LiMg2Ga (Fm-3m): calculated and measured properties

### Volume
| source | value | notes |
|---|---|---|
| vdW-DF-C09 | 18.4 Å³/atom | calculated |
| PBE+D3(BJ) | 17.41 Å³/atom | calculated |
| revTPSS | 17.95 Å³/atom | calculated |
| LDA | 17.39 Å³/atom | calculated |
| r²SCAN | 18.1 Å³/atom | calculated |
| LAK | 18.34 Å³/atom | calculated |
| PET-OMAD-S (machine-learned potential) | 18.02 Å³/atom | calculated |
| PET-OMat-S (machine-learned potential) | 18.46 Å³/atom | calculated |
| PBE | 18.61 Å³/atom | calculated |
| MACE-MPA-0 (machine-learned potential) | 18.5 Å³/atom | calculated |
| PET-MAD-S 1.6 (machine-learned potential) | 18.02 Å³/atom | calculated |
| PBE+D3 | 18.18 Å³/atom | calculated |
| expt. | 17.72 Å³/atom | diffraction |

### Lattice constant a
| source | value | notes |
|---|---|---|
| LDA | 6.528 Å | calculated |
| PBE | 6.665 Å | calculated |
| expt. | 6.569 Å | diffraction |